With DFT-PBE, we obtain for AlO3Y [Pnma] a computed band gap of 5.65 eV. Calculations on Au2Zr [I4/mmm] with r²SCAN+rVV10, corrected for spin-orbit coupling yield a formation energy of -0.67 eV/atom. With DFT-HSE06, we obtain for calcite-type CMnO3 a volume of 10.4 Å³/atom. Experiment gives CMnO3 (R-3c) a volume of 10.29 Å³/atom (295 K, diffraction). With DFT-PBE, we obtain for Ba2O15P5Rb [Pc] a formation energy of -2.46 eV/atom. Calculations on orthorhombic BeSiN2 [Pna21] with r²SCAN+D4 yield a formation energy of -1.47 eV/atom. Calculations on orthoferrosilite (FeO3Si) with rev-vdW-DF2 (remark: it relaxed far from the starting structure) yield a volume of 11.1 Å³/atom. Experiment gives it a volume of 10.94 Å³/atom (diffraction). With DFT-r2SCAN, we obtain for TeZn a bulk modulus of 50 GPa. In the lab, it shows a bulk modulus of 51 GPa (cubic ZnS type, mean cation polyhedral modulus, equals crystal's by symmetry). Calculations on alpha-CuN3 with SCAN yield a formation energy of 0.61 eV/atom. Experiment gives CuN3 (I41/a) a formation enthalpy of 279.07 kJ/mol. With DFT-PBEsol, we obtain for AgAsSe2 [R-3m] a volume of 20.6 Å³/atom. Experiment gives AgAsSe2 (R-3m) a volume of 22.54 Å³/atom (diffraction). Calculations on hexagonal Si2Y with SCAN yield a lattice constant a of 4.044 Å and a lattice constant c of 4.017 Å. When Si2Y (P6/mmm) is measured, a = 3.85, c = 4.14 Å (diffraction). Calculations on rutile F2Zn with revPBE+D3 yield a formation energy of -2.17 eV/atom. As measured, it has a formation enthalpy of -764.4 kJ/mol (298 K, fluorine bomb calorimetry). With PBE+D3, we obtain for InNaO2 [R-3m] a volume of 12.5 Å³/atom. Calculations on Co3O4 [Fd-3m] with optB86b-vdW yield an elastic constant C33 of 310 GPa, an elastic constant C44 of 89.4 GPa and an elastic constant C66 of 89.4 GPa. Calculations on CuMnO2 [C2/m] with r²SCAN+D3 yield an elastic constant C33 of 411 GPa, an elastic constant C44 of 28.9 GPa and an elastic constant C66 of 44.4 GPa. With optB86b-vdW, we obtain for IrAs3 [Im-3] a formation energy of -0.39 eV/atom. With optB86b-vdW, we obtain for PbSe2Ta [P-6m2] a formation energy of -0.66 eV/atom. Calculations on CdCl2 [R-3m] with r²SCAN-L (remark: without LO-TO splitting) yield a highest zone-center phonon of 220 cm-1. Calculations on MnGeO3 [Pbca] with r²SCAN+U yield a volume of 12.3 Å³/atom. Measurements on it find a volume of 12.20 Å³/atom (diffraction). With DFT (LDA), we obtain for B3Cd4LuO10 [Cm] a formation energy of -2.27 eV/atom. With r²SCAN0, we obtain for defect chalcopyrite HgGa2Se4 [I-4] a formation energy of -0.69 eV/atom. With BLYP, we obtain for BiCsGeS4 [P21/c] a volume of 35.4 Å³/atom. Experimentally, it has a volume of 28.72 Å³/atom (153 K, diffraction). With PBE0, we obtain for orthorhombic IrSi a formation energy of -0.88 eV/atom. Experiment gives it a formation enthalpy of -128 kJ/mol (298 K). Calculations on Ba2YInSe5 [Cmc21] (on the r2SCAN+rVV10 structure) with DFT-HSE06 yield a computed least direct gap of 2.04 eV. In the lab, it shows a band gap of 2.31 eV (powder, diffuse reflectance). With r²SCAN+D4, we obtain for CrF3 [R-3c] a volume of 11.5 Å³/atom. With PET-OMAD, Reuss's bound at 300 K, on a structure that the potential relaxed and DFT didn't, we obtain for rutile MgF2 [P42/mnm] a bulk modulus of 90 GPa. Experimentally, it has a bulk modulus of 100.13 GPa (rutile, single crystal, 293 K, isothermal, Hill average from single-crystal constants, ultrasonic pulse). Calculations on In2Te3 [Imm2] with r²SCAN+rVV10, corrected for spin-orbit coupling yield a formation energy of -0.41 eV/atom. In the lab, In2Te3 (cubic, F-43m) shows a formation enthalpy of -191.6 kJ/mol (298 K). Calculations on AlB2-type MgB2 [P6/mmm] with rVV10 yield a longitudinal speed of sound of 10.7 km/s, a transverse speed of sound of 6.62 km/s and a Debye temperature of 992 K. When it is measured, the Debye temperature is 1050 K (fitted between 20 and 50 K, from the heat capacity's T³ term, on a powder). Calculations on Cl3Cr [C2/m] with PBE+D3 (remark: D3 may have made this false) yield a spin moment of Cr of 2.64 μB. In the lab, Cl3Cr (vacancy-ordered CdCl2 type) shows an ordered moment of 3 μB (for Cr). With DFT (LDA), we obtain for Heusler GeLiPd2 a formation energy of -0.65 eV/atom. With diffusion Monte Carlo, we obtain for celestine (O4SSr) [Pnma] (on the r2SCAN structure) a cohesive energy of 5.01 eV per atom. With HSE06+D3, we obtain for SrMgF4 [P21] a volume of 13.0 Å³/atom. As measured, SrMgF4 (P21) has a volume of 13.20 Å³/atom (150 K, diffraction). Calculations on olivine-type Cd2GeO4 [Pnma] with vdW-DF-cx yield a volume of 13.7 Å³/atom. Experiment gives it a volume of 13.54 Å³/atom (diffraction).